PBEsol gives SnSiGe₂O₈ (space group P-1) a computed smallest direct gap of 1.401 eV.
PBEsol gives NiAgCu₂In₂ (space group P-6m2) (remark: doubtful: it includes the strain energy of another functional's geometry) a heat of formation of 0.10 eV per atom.
PBE+D3 gives ordered Sn₀.₅Ge₀.₅N (space group Ima2) a computed bandgap energy of 0.65 eV.
PBE predicts that Er₂Fe₂RhSn₅ (space group Ibam) has an average volume per atom of 20.8 Å^3/atom.
PBEsol predicts that luzonite-type In₀.₇₅Ga₀.₂₅As (space group P-43m) (-1.5% equibiaxial strain in (001)) has an average volume per atom of 26.4 Å^3/atom.
HSE06 gives CdI2-type iron dibromide a magnetization M of 1.33 μB per atom. As measured, it has a saturation moment per atom of 1.416 μB (in a saturating field, 4.2 K, magnetization above the metamagnetic transition at 3.15 T).
PBEsol gives CoCuGaSb (space group Pmc2₁) (-2% equibiaxial strain in (001)) a cell length a of 3.565 angstrom, a b-axis lattice constant of 5.746 angstrom, a cell parameter along the c axis of 5.840 angstrom, a theoretical density of 8.716 g cm⁻³, a mean nearest-neighbour (NN) spacing of 2.437 angstrom and a shortest bond length from Ga to its first coordination sphere of 2.361 angstrom.
PW91 predicts that PtNi3Al4 (space group P4/mmm) has a density of states within about 0.2 eV of the Fermi energy of 0.393 states/eV per atom.
r²SCAN predicts that PdGeO2 (space group R-3m) (+2.4% biaxial strain in the (0001) plane) has a density of states within about 0.2 eV of the Fermi energy of 0.558 states/eV per atom and an average v_F of 2.828 10⁵ m/s.
LDA predicts that lithium iodide (LiI) (space group I4/mmm) has an average volume per atom of 29.5 Å^3/atom. When LiI (Fm-3m) is measured, the volume is 27.00 Å³/atom (diffraction).
r²SCAN predicts that Co₃Pd (space group P-6m2) (remark: doubtful: it includes the strain energy of another functional's geometry) has a heat of formation of 0.06 eV per atom.
PBE gives Cr₂CN (space group P4/mmm) an average volume per atom of 8.7 Å^3/atom.
PBEsol predicts that ordered W₀.₅Mo₀.₅ (space group Cmme) (-0.75% equibiaxial strain in (001)) has an average volume per atom of 15.4 Å^3/atom.
PBE predicts that ZrSnSe₄ (space group P-4m2) has a min. optical phonon freq. at Γ (imag. as negative) of 45.43 cm^-1.
rVV10 predicts that CdSn₃O₄ (space group P4mm) has a min. optical phonon freq. at Γ (imag. as negative) of 20.01 cm^-1.
PBE+D3(BJ) gives CdInAlO₄ (space group R3m) an average volume per atom of 12.5 Å^3/atom.